Task: estimate the HSE06 result for K2NiF4-type Ca2SiO4 (+4.5% shear, axes [001] and [100]).
Answer: lowest zone-center optical phonon frequency (negative if imaginary) 196.3 cm^-1

Q: What does PET-OMat-S (machine-learned potential) give for PtRh4Ti5 (No. 123) (remark: doubtful: the cell is unstable against strain in DFT)?
A: The elastic stiffness constant C11 is 172.3 GPa, the elastic stiffness constant C12 is 218.4 GPa, the elastic stiffness constant C13 is 145.7 GPa, the elastic stiffness constant C33 is 270.6 GPa and the elastic stiffness constant C44 is 46.33 GPa.

Task: estimate the PBEsol result for Cd3HgTe4 (No. 160).
Answer: enthalpy of formation -0.32 eV/atom

Task: estimate the MACE-MPA-0 (machine-learned potential) result for Ta4VCN4 (No. 156).
Answer: elastic stiffness constant C44 68.44 GPa, Poisson's ratio (Hill) 0.339, polycrystalline P-wave velocity 6.175 km s⁻¹, speed of sound (shear waves, polycrystal) 3.050 km s⁻¹ and Debye characteristic temperature from elastic data 463.8 K

Q: What does PBEsol give for CuScO2 (C2/m)?
A: The elastic stiffness constant C44 is 18.78 GPa, the largest normal-mode wavenumber at the simulation cell's Brillouin-zone center is 693.2 cm^-1, the Poisson's ratio (Hill) is 0.359, the polycrystalline P-wave velocity is 6.738 km s⁻¹, the speed of sound (shear waves, polycrystal) is 3.159 km s⁻¹ and the Debye characteristic temperature from elastic data is 454.9 K.

Task: estimate the PBEsol result for B2NP (P-4m2) (-1% biaxial strain in the (001) plane).
Answer: lowest zone-center optical phonon frequency (negative if imaginary) 402.1 cm^-1, lattice thermal conductivity at 300 K, averaged over x, y and z 156.1 W/m·K, lattice thermal conductivity κ_⊥ (normal to c) at 300 K 156.6 W/m·K, c-axis lattice thermal conductivity at 300 K 155.2 W/m·K and average κ_L at 300 K (isotopically pure) 166.2 W/m·K

Task: estimate the PBEsol result for A15 V3Ir (+1.5% shear, axes [001] and [110]).
Answer: near-Fermi-level density of states (DOS, window half-width ≈ 0.2 eV) 0.661 states/eV per atom, E_strained − E_unstrained 1.019 meV atom⁻¹ and shear stress τ 1.646 GPa

Task: estimate the PBEsol result for Al5Zn (No. 187).
Answer: B_0 79 GPa

Q: What does MACE-MPA-0 (machine-learned potential) give for Zn2SnSiN4 (No. 82)?
A: The lowest zone-center optical phonon frequency (negative if imaginary) is 148.1 cm^-1.

Task: estimate the PBEsol result for Nb4TaMo (No. 164) (remark: without LO-TO splitting).
Answer: ω_max(Γ) 233 cm^-1

Task: estimate the rVV10 result for LiGaSSe (No. 160).
Answer: mean atomic volume 20.4 A^3/atom

Q: What does PBEsol give for Cu3Au-type ZrPt3 (+0.75% biaxial strain parallel to (001)) (remark: without LO-TO splitting)?
A: The ω_max(Γ) is 176 cm^-1.

Task: estimate the r2SCAN result for Y8Si5C (No. 82) (-1.2% biaxial strain parallel to (001)).
Answer: a 8.480 Å, cell parameter along the c axis 8.902 Å, mass density 4.481 g/cc, average nearest-neighbor distance 2.711 Å, shortest Y–neighbor distance in the first coordination shell 2.537 Å and longest Y bond length in the first coordination shell 3.615 Å

In the lab, K2GeF6 (Fm-3m) shows a density of 3.01 g/cm³ (cubic) and a = 8.357 Å (cubic).
Task: estimate the r2SCAN result for K2GeF6 (No. 225).
Answer: mass density 3.267 g/cc, average nearest-neighbor distance 2.048 Å, a 8.135 Å and average distance from the K site to its 12 nearest neighbors 2.885 Å

Task: estimate the HISS+SOC result for NaHClBr (No. 8) (+1.5% biaxial strain parallel to (100)).
Answer: theoretical bandgap 6.21 eV

Task: estimate the PBEsol result for MnPd2Pt (No. 123).
Answer: magnetization M 1.05 μB/atom

Task: estimate the r2SCAN result for CaCdPH (P63mc).
Answer: ε_s 14.5

Task: estimate the MACE-MPA-0 (machine-learned potential) result for HfRuCoZn (No. 216).
Answer: lowest zone-center optical phonon frequency (negative if imaginary) 151.2 cm^-1

Task: estimate the HSE06 result for Al4NSb3 (No. 121).
Answer: theoretical bandgap 0.57 eV

Task: estimate the PBEsol result for HfZn2Ge (No. 123).
Answer: enthalpy of formation -0.34 eV/atom

Task: estimate the HSE06 result for Ni2AuCd (No. 123) (uniaxial strain ε = +1% along [100]) (remark: without LO-TO splitting).
Answer: ω_max(Γ) 216 cm^-1

Task: estimate the PBEsol result for CdSiN2 (I-42d).
Answer: ε_s 11.3

Q: What does DD-RSH-CAM+SOC give for RbTlPb2Cl6 (No. 146)?
A: The theoretical bandgap is 3.50 eV.

Task: estimate the r2SCAN+rVV10 result for HfNb2 (No. 189).
Answer: near-Fermi-level density of states (DOS, window half-width ≈ 0.2 eV) 1.390 states/eV per atom

Task: estimate the PBEsol result for Ba2Ca2SiGeTe8 (No. 6) (remark: without LO-TO splitting).
Answer: ω_max(Γ) 363 cm^-1

Task: estimate the r2SCAN result for In4Sn (C2/m) (-0.75% biaxial strain in the (001) plane).
Answer: near-Fermi-level density of states (DOS, window half-width ≈ 0.2 eV) 0.420 states/eV per atom, E_strained − E_unstrained 0.861 meV atom⁻¹ and mean in-plane stress σ_∥ (positive = tensile) -0.693 GPa

Q: What does LDA give for CuInGeS4 (No. 82)?
A: The enthalpy of formation is -0.52 eV/atom.

Task: estimate the r2SCAN result for FrLuSe2 (No. 166).
Answer: a 4.176 Å, cell parameter along the c axis 25.49 Å, mass density 7.194 g/cc, average nearest-neighbor distance 3.046 Å, shortest Lu–neighbor distance in the first coordination shell 2.847 Å and longest Lu bond length in the first coordination shell 2.847 Å

Task: estimate the r2SCAN result for LiRhTe2 (P-3m1).
Answer: enthalpy of formation -0.71 eV/atom

Task: estimate the r2SCAN result for HfNH (No. 216).
Answer: mean atomic volume 10.1 A^3/atom

Experimentally, unstrained TiS3 (P21/m) has a volume of 18.12 Å³/atom (293 K, diffraction).
Task: estimate the GFN1-xTB (tight binding) result for TiS3 (No. 63) (+0.75% biaxial strain parallel to (010)) (remark: doubtful: it relaxed to a cell whose proportions differ from the given one's by over 8%).
Answer: mean atomic volume 16.4 A^3/atom

Q: What does r2SCAN give for Al2BAs3 (No. 119) (+1.5% biaxial strain parallel to (001)) (remark: without LO-TO splitting)?
A: The ω_max(Γ) is 580 cm^-1.